crystal  space group  system  method  remark  result  experiment
Mg3Ir2ZnSi2  P3m1  Cd substituting for Mg (next to 4 Ir, 4 Mg and 3 Si), 1 in 12  mBEEF  -  density of states within about 0.4 eV of the Fermi level 0.241 states/eV per atom  -
SrRuGe3  P63/mmc  -  PET-OMat-S (machine-learned potential)  -  shear modulus (Hill average) 49.40 GPa; Young's modulus (Hill average) 125.0 GPa; elastic constant C11 169.2 GPa; elastic constant C12 66.04 GPa; elastic constant C13 40.42 GPa; elastic constant C33 169.9 GPa  -
Pt$_{4}$Sc$_{7}$Zn$_{2}$Zr  Cm, no. 8  middle dopant–dopant configuration  HSE06  -  density of states within about 0.4 eV of the Fermi level 0.497 states/eV per atom  -
CdPb$_{4}$S$_{5}$  I4/m, no. 87  (001)-oriented surface, 8.8 Å thin film  HSE06  -  calculated band gap 1.8 eV  -
tetragonal PTO  -  -  vdW-DF3-opt1  -  calculated widest gap near the Fermi level 1.737 eV; calculated gap between filled and empty levels 1.737 eV  -
tetragonal NbWGeSi3  P4mm  neutral W-site vacancy (V_W), 24-atom supercell  r2SCAN  -  mean outward shift of the defect site's first shell of neighbours -0.027 Å; largest shift of a host atom 0.048 Å  -
Tl2PdFBr3  Amm2  -  HSE06  doubtful  calculated widest gap near the Fermi level 1.615 eV  -
Ca$_{5}$Ga$_{2}$In  Fmmm, no. 69  neutral Ca$_{\mathrm{In}}$ defect, supercell size: 32 atoms, reference: pure elements  r2SCAN  -  formation energy 2.4 eV  -
AsBrS  P2$_{1}$/m, no. 11  free-standing 2D crystal, layer count 3  HSE06+D3  -  cleavage energy 0.2 J/m²  -
Br$_{2}$HK  P6$_{3}$/mmc, no. 194  (11-20)-oriented surface, 12.8 Å thin film  PBEsol  -  ionization potential 6.4 eV  -
Ba$_{4}$I$_{4}$Te  C2/m, no. 12  (110)-oriented surface, 9.2 Å thin film  HSE06  doubtful: this k-mesh is coarse for a metal  electron affinity 2.4 eV  -
HfTi2Sb  Cmcm  (001) surface, 3.9 Å film  HSE06  doubtful: it includes the strain energy of another functional's geometry  surface energy 1.9 J/m²  -
BiCdCu  F-43m, no. 216  -  BLYP  -  density of states within about 0.4 eV of the Fermi level 0.380 states/eV per atom  -
InPd$_{4}$Sr  F-43m, no. 216  K$_{\mathrm{Sr}}$ defect, 25% K substitution  MS1  doubtful  density of states within about 0.4 eV of the Fermi level 0.462 states/eV per atom  -
calcium copper oxychloride  I4/mmm, no. 139  (100)-oriented surface, 7.6 Å thin film  HSEsol  -  calculated band gap 0.0 eV  bulk Ca2CuO2Cl2 (I4/mmm): band gap 2.0 eV (single crystal, 77 K, scanning tunnelling spectroscopy)
L12 CrPt3  Pm-3m  (311) surface, 4.7 Å film  PBEsol  -  work function 5.4 eV  -
GaIn$_{6}$Sn$_{2}$  C2/m, no. 12  -  r2SCAN  -  volume 26 Å³ per atom  -
IrGeSe  P21  -  r2SCAN  -  lattice constant a 6.166 Å; lattice constant b 6.130 Å; lattice constant c 6.267 Å; density 10.55 g/cm³; mean distance to the nearest neighbour 2.441 Å; β of the conventional cell 113.9 °  -
Pt$_{2}$SSe$_{5}$Ta  Cm, no. 8  neutral V$_{\mathrm{Ta}}$ defect, supercell of 36 atoms  r2SCAN+D3(BJ)  -  mean outward shift of the defect site's first shell of neighbours -0.001 Å; largest shift of a host atom 0.338 Å  -
orthorhombic CuO$_{2}$Sr  -  Cd$_{\mathrm{Cu}}$ defect, sublattice concentration 1/8  r2SCAN  -  lattice constant a 3.566 Å; lattice constant b 16.31 Å; lattice constant c 3.976 Å; mean distance from the doped site to its 4 nearest neighbours 2.182 Å; change in volume per atom 1.312 %  -
CrRh$_{4}$Ti$_{5}$  P4/mmm, no. 123  (110)-oriented surface, 8.4 Å thin film  PBEsol  -  mean distance to the nearest neighbour 2.558 Å; distance between the film's outermost nuclei 6.638 Å; shortest distance between two atoms 2.463 Å  -
Ag$_{5}$Zr  P4/mmm, no. 123  Cd$_{\mathrm{Ag}}$ defect (site 3 of 3), sublattice concentration 1/20  HISS  -  density of states within about 0.4 eV of the Fermi level 0.443 states/eV per atom  -
CdAs2  I4122  Mo substituting for Cd, 1 in 16  HSE06  doubtful: the run may have ended in a false, metastable or unconverged electronic or spin state  calculated widest gap near the Fermi level 0.915 eV; calculated gap between filled and empty levels 0.915 eV; net spin moment of the cell 2 μB; largest spin moment on one atom 1.911 μB  undoped CdAs2 (I4122): band gap 1.0 eV (approximate value, crystalline)
HgPb$_{2}$Sr$_{4}$  R-3m, no. 166  Sc$_{\mathrm{Sr}}$ defect (7-fold site), sublattice concentration 1/16  HSE06  -  substitution energy 1.0 eV  -